In3Al2P5 (I-4m2), +2% biaxial strain in the (001) plane, other dimensions held / HISS / calculated band gap: 2.30 eV [observed: In3Al2P5 (alloy, P63mc): band gap = 2.23 eV (nanostructure, 300 K, photoluminescence)]
CaRh₂O₆ (P3̄1m) / MACE-MPA-0 (machine-learned potential) / lowest optical phonon at the zone centre (negative if imaginary): 127.6 cm⁻¹
RbCsS (P4/nmm) / rSCAN / calculated smallest direct gap: 2.275 eV
SnGeO₄ (I4̄m2) / DSH / calculated band gap: 4.40 eV
RbMgAgTe2 (I-4m2) / r2SCAN (remark: without LO-TO splitting) / highest zone-center phonon: 251 cm-1
NiZnTe (F4̄3m) / r2SCAN / volume: 17.6 Å³/atom
Sc₂Ni₂GeSi (P6̄m2) / PBEsol+U (remark: doubtful) / density of states within about 0.2 eV of the Fermi level: 0.469 states/eV per atom
KIn₂Cu₃P₂ (R3̄m) / PBEsol / lowest optical phonon at the zone centre (negative if imaginary): 41.84 cm⁻¹
Co₂NbSi₂ (I4/mmm) / HISS+SOC / density of states within about 0.2 eV of the Fermi level: 0.304 states/eV per atom
Zn3WN4 (I-42m), -2% biaxial strain in the (100) plane / r2SCAN / energy relative to the unstrained cell: 6.438 meV/atom / mean in-plane stress, positive in tension: -4.228 GPa
K₆Cd₃O (C2/m) / HSE06 / volume: 40.6 Å³/atom
stannite Cu₂HgSiTe₄ (I4̄2m) / PBEsol (remark: doubtful: the gap is so narrow that the bands may be crossed or inverted) / calculated band gap: 0.05 eV
In3Te4 (R-3m), +0.75% uniaxial strain along [1-100] / r2SCAN+D3(BJ) / volume: 31.1 Å³/atom
Nb₅V (Cmmm) / PBEsol (remark: without LO-TO splitting) / highest zone-center phonon: 232 cm-1
Na₂N₂C₂SO (Pm) / MACE-MPA-0+D3(BJ) (machine-learned potential) / volume: 17.8 Å³/atom
TaWS₂Se₂ (P3m1), biaxial ε_∥ = +3%, (0001) plane / HSE06+D3(BJ) / volume: 19.6 Å³/atom